TiCr2NbO8 (space group Cmmm) / optB88-vdW / density of states within about 0.4 eV of the Fermi level: 0.250 states/eV per atom / spin polarisation near the Fermi level: 99.48 % / largest spin moment on one atom: 2.362 μB
Al3S4 (space group Fd-3m), under +1.12% shear between [001] and [110] / PBEsol / density of states within about 0.4 eV of the Fermi level: 0.232 states/eV per atom / energy relative to the unstrained cell: 0.192 meV/atom / shear stress: 0.327 GPa
MoAl5 (space group R-3c) / LDA / density of states within about 0.4 eV of the Fermi level: 0.243 states/eV per atom
PdSe2 (space group Pa-3) / LDA / density of states within about 0.4 eV of the Fermi level: 0.580 states/eV per atom
ordered Ge0.875Si0.125C (space group P3m1) / rSCAN / density of states within about 0.4 eV of the Fermi level: 0.157 states/eV per atom
Mn2FeTe3 (space group R-3c) / PBEsol / density of states within about 0.4 eV of the Fermi level: 1.096 states/eV per atom / spin polarisation near the Fermi level: -38.75 % / largest spin moment on one atom: 2.952 μB
LuFe6Ge3Si3 (space group P-6m2), uniaxial strain ε = +1.6% along [0001] / PBE / density of states within about 0.4 eV of the Fermi level: 0.786 states/eV per atom / spin polarisation near the Fermi level: -41.92 % / largest spin moment on one atom: 1.348 μB
Ta4VCr2N7 (space group C2/m) / PBEsol (remark: doubtful) / density of states within about 0.4 eV of the Fermi level: 0.491 states/eV per atom / spin polarisation near the Fermi level: -1.07 % / largest spin moment on one atom: 1.734 μB
LuMo6S8 (space group R-3) / vdW-DF2 (remark: doubtful) / density of states within about 0.4 eV of the Fermi level: 0.297 states/eV per atom
Co2RhNiP2 (space group P-62m), at 15 GPa / PBE (remark: doubtful) / density of states within about 0.4 eV of the Fermi level: 0.758 states/eV per atom
ordered NiGe0.375Si0.625 (space group Pm), biaxially strained by -0.75% in the (001) plane / LDA / density of states within about 0.4 eV of the Fermi level: 0.289 states/eV per atom
ordered Hf0.25Zr0.5Ti0.25Se2 (space group R3m), under 6 GPa / PBEsol / density of states within about 0.4 eV of the Fermi level: 0.411 states/eV per atom
SnZnS2 (space group P4/mmm) / r2SCAN / density of states within about 0.4 eV of the Fermi level: 0.245 states/eV per atom
Ta3WO8 (space group P2/m) / PBEsol / density of states within about 0.4 eV of the Fermi level: 0.379 states/eV per atom
Mo3ReS8 (space group Pmm2), biaxially strained by -2% in the (010) plane / r2SCAN+D3(BJ) / density of states within about 0.4 eV of the Fermi level: 0.223 states/eV per atom / energy relative to the unstrained cell: 11.18 meV/atom / mean in-plane stress, positive in tension: -5.087 GPa
spinel Co2GeO4 / WC / density of states within about 0.4 eV of the Fermi level: 0.624 states/eV per atom / spin polarisation near the Fermi level: -97.50 % / largest spin moment on one atom: 2.535 μB; vs experiment: ordered moment 3 μB (for Co, roughly)
Ag5In3Sb4 (space group Pmm2) / vdW-DF / density of states within about 0.4 eV of the Fermi level: 0.370 states/eV per atom
SbB5P6 (space group Amm2) / optB88-vdW / density of states within about 0.4 eV of the Fermi level: 0.296 states/eV per atom
Au2CuSn3 (space group C2/m), biaxially strained by +1.5% in the (001) plane / LDA / density of states within about 0.4 eV of the Fermi level: 0.390 states/eV per atom
ordered Sn0.5Ge0.5Se2 (space group P-3m1), under +4.5% shear between [0001] and [1-100] / PBE+D3(BJ) / density of states within about 0.4 eV of the Fermi level: 0.261 states/eV per atom / energy relative to the unstrained cell: 0.260 meV/atom / shear stress: 0.159 GPa
GeSi3C3Sn (space group P3m1), under 4 GPa / WC / density of states within about 0.4 eV of the Fermi level: 0.163 states/eV per atom
Ti3Ni4 (space group R-3), under +2.25% shear between [11-20] and [1-100] / r2SCAN / density of states within about 0.4 eV of the Fermi level: 0.786 states/eV per atom / energy relative to the unstrained cell: 0.876 meV/atom / shear stress: 0.947 GPa
Sr4AgCuO8 (space group C2/m) / vdW-DF-C09 (remark: doubtful) / density of states within about 0.4 eV of the Fermi level: 0.372 states/eV per atom
AlB5N5P (space group P3m1) / LDA / density of states within about 0.4 eV of the Fermi level: 0.153 states/eV per atom
MnFe3Ni3Co (space group Pmm2), at 3 GPa / WC / density of states within about 0.4 eV of the Fermi level: 1.144 states/eV per atom / spin polarisation near the Fermi level: -34.26 % / largest spin moment on one atom: 2.886 μB
TaNbIn2Se4 (space group P-6m2), at 4.5 GPa / PBE / density of states within about 0.4 eV of the Fermi level: 0.332 states/eV per atom
ZrSc5N6 (space group C2/m) / LDA (VWN) / density of states within about 0.4 eV of the Fermi level: 0.127 states/eV per atom
ordered NbMoS0.5Se3.5 (space group P3m1), +1% (0001) biaxial strain, out-of-plane dimension fixed / optB88-vdW (remark: doubtful) / density of states within about 0.4 eV of the Fermi level: 0.384 states/eV per atom
La3Ti2AlO9 (space group P4/mmm), biaxially strained by +2% in the (100) plane / r2SCAN / density of states within about 0.4 eV of the Fermi level: 0.334 states/eV per atom / energy relative to the unstrained cell: 11.24 meV/atom / mean in-plane stress, positive in tension: 7.248 GPa
ordered MnZn0.5Hg0.5Sb2 (space group P-3m1) / r2SCAN (remark: not the ground state) / density of states within about 0.4 eV of the Fermi level: 0.461 states/eV per atom / spin polarisation near the Fermi level: -23.32 % / largest spin moment on one atom: 3.372 μB
ordered Hf0.25Ti0.75Si (space group P21/m), uniaxial strain ε = -1.5% along [100] / PBE / density of states within about 0.4 eV of the Fermi level: 0.397 states/eV per atom / energy relative to the unstrained cell: 3.005 meV/atom / uniaxial stress, positive in tension: -4.113 GPa
WPtSi (space group Pnma) / r2SCAN+D3(BJ)-ATM+SOC / density of states within about 0.4 eV of the Fermi level: 0.489 states/eV per atom